Task: estimate the PET-OMat-S (machine-learned potential) result for InNi₄Y (space group F4̄3m).
Answer: formation energy per atom -0.39 eV per atom

Task: estimate the HSE06 result for CsSiS₃ (space group P1̄) (remark: doubtful: the cell's symmetry or starting geometry may have kept it from a lower structure).
Answer: computed smallest valence-to-conduction band gap at the same k-point 3.498 eV

In the lab, Ga0.75Al0.25N (alloy, P63mc) shows a band gap of 3.95 eV (film, 106 nm, 300 K, spectroscopic ellipsometry).
Q: What does r2SCAN give for ordered Ga₀.₇₅Al₀.₂₅N (space group R3m) (+1.6% axial strain along [112̄0] at fixed cross-section)?
A: The computed smallest valence-to-conduction band gap at the same k-point is 2.474 eV.

Q: What does PBEsol give for LaO₂ (space group Immm)?
A: The lowest ω_opt(Γ) (< 0 if imaginary) is 114.8 cm-1, the lattice thermal conductivity at 300 K, averaged over x, y and z is 8.897 W m⁻¹ K⁻¹ and the Tr(κ_L)/3 at 300 K with zero isotopic mass variance is 8.904 W m⁻¹ K⁻¹.

Q: What does PBEsol give for Sc2TiSe4 (space group Cmmm) (on the lattice of Sc2HfSe4)?
A: The density of electronic states g(E) within roughly 0.2 eV on either side of the Fermi level is 0.623 states/eV per atom, the DOS spin polarization near E_F is 38.70 % and the maximum site-projected spin moment is 0.621 μ_B.

Q: What does PET-OMat-S (machine-learned potential) give for GaNi₂Mg (space group P4/mmm)?
A: The lowest ω_opt(Γ) (< 0 if imaginary) is 148.2 cm-1.

As measured, Ge0.8Si0.2 (diamond, random alloy, Fd-3m) has a band gap of 0.85 eV (300 K).
Q: What does HISS give for Ge4Si (space group I4/mmm)?
A: The computed energy band gap is 0.00 eV.

Task: estimate the HSE06 result for SrAlSi2 (space group P-3m1) (on the lattice of LaAlSi2).
Answer: computed energy band gap 0.00 eV

Task: estimate the LDA result for ordered Zr₀.₅Ti₀.₅Ni₃ (space group Cmmm) (remark: doubtful: it includes the strain energy of another functional's geometry).
Answer: mixing energy relative to TiNi₃ and ZrNi₃ in the I4/mmm structure 15.23 meV per atom

Task: estimate the LDA+U result for Ga₂CuAuO₄ (space group P6̄m2).
Answer: average volume per atom 11.2 Å3/atom

Q: What does r2SCAN give for Nb₃Ta₂Ti (space group P4/mmm) (-1.5% [110] uniaxial strain)?
A: The computed energy band gap is 0.00 eV.

In the lab, BaSi2 (Pnma) shows a band gap of 1.3 eV.
Q: What does r2SCAN give for trigonal BaSi₂?
A: The computed energy band gap is 0.00 eV.

Q: What does BEEF-vdW give for InGa3AsBi3 (space group Amm2)?
A: The lowest ω_opt(Γ) (< 0 if imaginary) is 15.70 cm-1.

Q: What does r2SCAN+D3(BJ)-ATM give for ordered Zn₂Ta₀.₅Nb₀.₅N₃ (space group Cm) (remark: doubtful)?
A: The m_h* (harmonic average over directions) is 1.593 m0.

Q: What does HSE06 give for InAuAgBS₄ (space group I4̄) (remark: doubtful: the cell and its end members may not have kept one structure)?
A: The mixing energy relative to Ag₂InBS₄ and Au₂InBS₄ in the I4̄ structure is -4.043 meV per atom.

Q: What does HSE06+BSE give for LuLiSi₂O₆ (space group R3̄) (remark: doubtful)?
A: The binding energy of the lowest zero-momentum exciton is 1.538 eV, the lowest bright exciton energy is 5.275 eV and the n(589 nm) with excitonic effects is 1.869.

Task: estimate the rVV10 result for ZrTiSe3Te (space group P3m1).
Answer: elastic constant C33 44.18 GPa, elastic constant C44 11.65 GPa and Poisson's ratio (Hill) 0.245

Q: What does r2SCAN+D3(BJ)-ATM give for TaHf₃N₄ (space group Pmm2)?
A: The computed energy band gap is 0.00 eV.

Task: estimate the r2SCAN+rVV10 result for PdFe₄Hf (space group F4̄3m).
Answer: density of electronic states g(E) within roughly 0.2 eV on either side of the Fermi level 0.735 states/eV per atom, DOS spin polarization near E_F -67.48 % and maximum site-projected spin moment 2.620 μ_B

Experiment gives Bi2WO6 (orthorhombic Aurivillius, Pca21) at ambient pressure a highest zone-centre phonon of 816 cm⁻¹ (powder, 300 K, Raman).
Q: What does PBEsol give for Bi2WO6 (space group Aea2) (at 8 GPa) (remark: without LO-TO splitting)?
A: The highest Γ-point phonon frequency is 1027 cm-1.

Q: What does MACE-MPA-0 (machine-learned potential) give for ordered BaSi₀.₅Ge₀.₅O₃ (space group P2₁)?
A: The transverse acoustic velocity v_T in polycrystalline form is 2.407 km/s and the Debye temperature from elastic wave velocities is 308.7 K.

Q: What does GAM give for AlMo₂ (space group P3̄m1)?
A: The density of electronic states g(E) within roughly 0.4 eV on either side of the Fermi level is 0.545 states/eV per atom and the max. Γ phonon freq. (computed cell) is 388.6 cm-1.

Task: estimate the LDA result for RuMnYSi₂ (space group I4̄m2).
Answer: density of electronic states g(E) within roughly 0.4 eV on either side of the Fermi level 0.588 states/eV per atom, DOS spin polarization near E_F -22.71 % and maximum site-projected spin moment 2.421 μ_B

Task: estimate the LAK result for Mn3Ru (space group Pm-3m) (remark: doubtful: a missing or small moment may come from starting with too little spin, or none).
Answer: density of electronic states g(E) within roughly 0.2 eV on either side of the Fermi level 1.473 states/eV per atom